Calculated properties

InAlO3 (space group P63/mmc); PBEsol; unit-cell parameter a: 3.256 Å; c-axis length: 11.91 Å; density ρ: 5.767 g/cm³; mean distance to the closest neighbouring atom: 1.940 Å; shortest interatomic distance: 1.880 Å
CdPTe3 (space group R-3, rhombohedral), ultrathin sheet, 2 monolayers; HSE06@PBE; computed VBM–CBM gap: 1.2 eV
V2AlC MAX phase (space group P6_3/mmc, hexagonal), neutral aluminum vacancy (Vac_Al), 32 atoms/cell; r2SCAN; DOS near E_F (about ±0.4 eV): 0.602 states/eV per atom
TiNi3As4 (space group P-3m1, trigonal), substitutional tantalum impurity at the titanium site (Ta_Ti), 1 of 4 replaced; PBE (remark: doubtful: it includes the strain energy of another functional's geometry); substitution energy: 0.9 eV
Mg3ZnCd2Te6 (space group P31m, trigonal); PET-OMat-S (machine-learned potential); mean atomic volume: 34 Å³/atom
Ti2W3 (space group C2/m, monoclinic); PBEsol; shortest interatomic distance: 2.676 Å
Ti3CN2 (space group P-3m1), (10-10) surface, 5.2 Å film; r2SCAN (remark: doubtful: it includes the strain energy of another functional's geometry); surface energy σ: 3.2 J/m^2
FeCoB2 (space group P2_1/m, monoclinic), (010) surface plane, 4.5 Å thick; PBE; work function φ: 5.1 eV
PbSi3Ge4 (space group P-43m, cubic); PBE; bulk modulus K: 60 GPa
CdCoC2O6 (space group R-3); PET-OMat-S (machine-learned potential); bulk modulus K: 102 GPa
MgHg2S3 (space group P3m1), (11-20) surface, 8.2 Å film; PET-OMat-S (machine-learned potential); surface energy σ: 0.3 J/m^2
MnZnS2 (space group Cm, monoclinic); PBE0; computed largest energy gap near the Fermi level: 3.759 eV; computed HOMO-LUMO gap: 3.759 eV; largest atomic spin magnetic moment: 4.405 Bohr magnetons
ordered Ba0.5Sr0.5F2 (space group P4/nmm, tetragonal); PET-MAD-S 1.6 (machine-learned potential); heat of formation: -4.2 eV/atom
w-BN (space group P63mc), (10-10) surface, 4.4 Å film; PBE; EA: 1.2 eV; vs measured: BN (cubic, F-43m): electron affinity = -0.3 eV
ordered RuGe0.25Si0.75 (space group R3, rhombohedral); MACE-MPA-0 (machine-learned potential); Voigt–Reuss–Hill shear modulus: 107.2 GPa; E_VRH: 266.0 GPa; elastic constant C11: 341.4 GPa; elastic constant C12: 110.4 GPa; elastic constant C13: 73.20 GPa; elastic constant C33: 341.3 GPa
LaSn2 (space group Cmmm); PBEsol; unit-cell parameter a: 4.541 Å; unit-cell parameter b: 15.59 Å; c-axis length: 4.706 Å; density ρ: 7.500 g/cm³; mean distance to the closest neighbouring atom: 3.206 Å; shortest interatomic distance: 3.146 Å
PbSiC2 (space group R3m, rhombohedral), neutral lithium at an interstitial site (Li_i), biaxially strained by -1% in the (0001) plane (ordered-cell indices), supercell of 28 atoms; r2SCAN+D3(BJ); computed largest energy gap near the Fermi level: 0.656 eV; computed HOMO-LUMO gap: 0.000 eV
MgZnO2 (space group P3m1), (11-20) surface, 4.9 Å film; revPBE; EA: 3.2 eV
zinc blende SiC, neutral carbon-on-silicon antisite (C_Si), carbon-rich, 54 atoms/cell; AM05 (remark: doubtful: it includes the strain energy of another functional's geometry); formation energy: 2.9 eV
B20 CoSi (space group P213), (001) surface, 8.8 Å film; SevenNet-l3i5 (machine-learned potential); surface energy σ: 1.6 J/m^2
ordered MoSe1.5Te0.5 (space group Pmc2_1, orthorhombic), ultrathin sheet, 1 layer thick; HSE06@PBE (remark: doubtful); valence band maximum below the vacuum level: 5.0 eV
Zr4C3N (space group R-3m), neutral C vacancy (site 2 of 2), 32-atom cell; PBE; avg. 1NN radial relaxation around the defect (+ outward, − inward): 0.074 Å; largest displacement magnitude among host-lattice atoms: 0.074 Å
GeSi3C3Sn (space group P3m1, trigonal), substitutional gallium impurity at the germanium site (Ga_Ge), 1 of 4 replaced; LDA; DOS near E_F (about ±0.4 eV): 0.136 states/eV per atom
Hf4S5ClSe2 (space group P3m1), far pair; PBE+D3(BJ); pair binding energy (negative = bound): 0.018 eV
TiCu, (100) film, about 8 Å thick, with Ag for the outermost Cu; vdW-DF-cx; DOS near E_F (about ±0.2 eV): 1.040 states/eV per atom
alpha-GeS, ultrathin sheet, 3 monolayers; rev-vdW-DF2; valence band maximum below the vacuum level: 5.1 eV; vs measured: GeS (orthorhombic (GeS-type, Pnma)): ionisation energy = 5.7 eV (photoemission)
Ba2ScTaS6 (space group R-3, rhombohedral), (11-20) surface plane, 7.1 Å thick; PBE; computed smallest direct gap: 1.574 eV
La2PN (space group P4/mmm, tetragonal); LDA (remark: doubtful: it includes the strain energy of another functional's geometry); mixing enthalpy with respect to Fm-3m LaN and Fm-3m LaP: 286.1 meV per atom
CuSnP2 (space group I-42d, tetragonal), (110) surface plane, 5.9 Å thick; PBE; work function φ: 4.9 eV
ZrSnS4 (space group P2/m, monoclinic), ultrathin sheet, 2 monolayers; PBEsol; EA: 6.5 eV
LaSO (space group Cmce), (110) surface, 10.9 Å film; PBE0@PBE; valence band maximum below the vacuum level: 4.6 eV
Nb3MoN4 (space group Pmm2, orthorhombic); r2SCAN; heat of formation: -1.2 eV/atom